Computed values

| compound | space group | case | theory | result | experiment |
|---|---|---|---|---|---|
| Cd5S3Te2 | Imm2 | - | r2SCAN | a-axis length 4.348 Å; unit-cell edge length b 21.86 Å; c 6.086 Å; mass density 5.245 g/cm3; mean nearest-neighbor separation 2.602 Å | - |
| monoclinic Ga2S3 | - | (001) biaxial strain, ε = +2.4% | r2SCAN | a-axis length 11.52 Å; unit-cell edge length b 6.613 Å; c 7.052 Å; mass density 3.425 g/cm3; distance from gallium to the furthest atom in its first coordination sphere 2.352 Å; strain along the (001) plane normal -0.835 % | Ga2S3 (Cc): a = 11.121, b = 6.409, c = 7.012 Å (powder, synchrotron X-ray diffraction, on the paper's own axes); unstrained Ga2S3 (Cc): density = 3.65 g/cm³ (298 K) |
| BSe | R-3m | (0001) biaxial strain, ε = -2% | r²SCAN+D3(BJ) | a-axis length 3.186 Å; mass density 4.770 g/cm3; mean nearest-neighbor separation 1.871 Å; shortest center-to-vertex distance in the Se coordination polyhedron 2.063 Å; distance from selenium to the furthest atom in its first coordination sphere 2.063 Å | - |
| CsKClI | R3m | - | r2SCAN | a-axis length 4.932 Å; c 24.77 Å; mass density 3.191 g/cm3; mean nearest-neighbor separation 3.395 Å; avg. distance from Cl to its 6 NNs 3.390 Å | - |
| B3PAsSb | Cm | - | r2SCAN | a-axis length 11.38 Å; unit-cell edge length b 3.426 Å; c 4.867 Å; mass density 5.035 g/cm3; mean nearest-neighbor separation 2.029 Å; angle β between the conventional lattice vectors a and c 115.3 degrees | - |
| BaPtZn3 | I4mm | - | r2SCAN | a-axis length 4.467 Å; c 10.68 Å; mass density 8.238 g/cm3; mean nearest-neighbor separation 2.751 Å | - |
| CS14 | R-3m | P = 3 GPa | HSE06+D3 | a-axis length 10.26 Å; c 10.95 Å; mass density 2.299 g/cm3; mean nearest-neighbor separation 1.931 Å; shortest center-to-vertex distance in the S coordination polyhedron 1.540 Å; distance from sulfur to the furthest atom in its first coordination sphere 2.028 Å | CS14 (R-3m) at ambient pressure: a = 10.668, c = 11.551 Å (diffraction) |
| Ca10CuAg | I4/mmm | (110) biaxial strain, ε = -1.2% | r2SCAN | a-axis length 5.309 Å; c 30.26 Å; mass density 2.229 g/cm3; mean nearest-neighbor separation 3.439 Å; shortest center-to-vertex distance in the Ag coordination polyhedron 3.159 Å; distance from silver to the furthest atom in its first coordination sphere 3.159 Å | - |
| Be2SSe | P-4m2 | P = 4 GPa | r2SCAN | a-axis length 3.502 Å; c 4.947 Å; mass density 3.533 g/cm3; mean nearest-neighbor separation 2.125 Å; shortest center-to-vertex distance in the Be coordination polyhedron 2.105 Å; distance from beryllium to the furthest atom in its first coordination sphere 2.184 Å | - |
| K2TlCl3 | Immm | - | r2SCAN | a-axis length 4.472 Å; unit-cell edge length b 6.340 Å; c 13.50 Å; mass density 3.375 g/cm3; mean nearest-neighbor separation 3.144 Å | - |
| HgZnS2 | Pmn21 | - | r2SCAN | a-axis length 3.959 Å; unit-cell edge length b 8.033 Å; c 5.658 Å; mass density 6.093 g/cm3; mean nearest-neighbor separation 2.384 Å | - |
| Ba2CdH6 | Fm-3m | - | r2SCAN | a-axis length 8.173 Å; mass density 4.783 g/cm3; mean nearest-neighbor separation 2.191 Å | - |
| La4Sc | R-3m | at 0.5 GPa | r2SCAN | a-axis length 3.638 Å; c 44.03 Å; mass density 5.928 g/cm3; mean nearest-neighbor separation 3.508 Å; shortest center-to-vertex distance in the La coordination polyhedron 3.421 Å; distance from lanthanum to the furthest atom in its first coordination sphere 3.743 Å | - |
| D03 Fe3Al | - | (111) biaxial strain, ε = +1.2% | r2SCAN | a-axis length 5.816 Å; mass density 6.570 g/cm3; mean nearest-neighbor separation 2.480 Å; shortest center-to-vertex distance in the Fe coordination polyhedron 2.479 Å; distance from iron to the furthest atom in its first coordination sphere 2.531 Å; strain along the (111) plane normal -0.991 % | unstrained Fe3Al (D0_3, Fm-3m): a = 5.791 Å; unstrained Fe3Al (Fm-3m): density = 6.72 g/cm³ |
| ZrTa3Si4Te4 | I4mm | (001) biaxial strain, ε = +1.2% | r²SCAN+D3(BJ) | a-axis length 5.080 Å; c 20.02 Å; mass density 8.081 g/cm3; mean nearest-neighbor separation 2.695 Å; shortest center-to-vertex distance in the Zr coordination polyhedron 2.752 Å; distance from zirconium to the furthest atom in its first coordination sphere 2.881 Å | - |
| Cd4SeTe3 | Amm2 | - | r2SCAN | a-axis length 4.566 Å; unit-cell edge length b 9.130 Å; c 12.89 Å; mass density 5.633 g/cm3; mean nearest-neighbor separation 2.751 Å | - |